Formula; Space group; Case; measured; Functional; Calculated Eg (direct) [eV]
hexagonal MoWS2Se2; P-6m2; uniaxially strained by +1% along [1-100]; MoWS2Se2 (alloy, P63/mmc): optical gap = 1.74 eV (nanostructure, UV-Vis absorbance); r²SCAN+D3(BJ); 0.622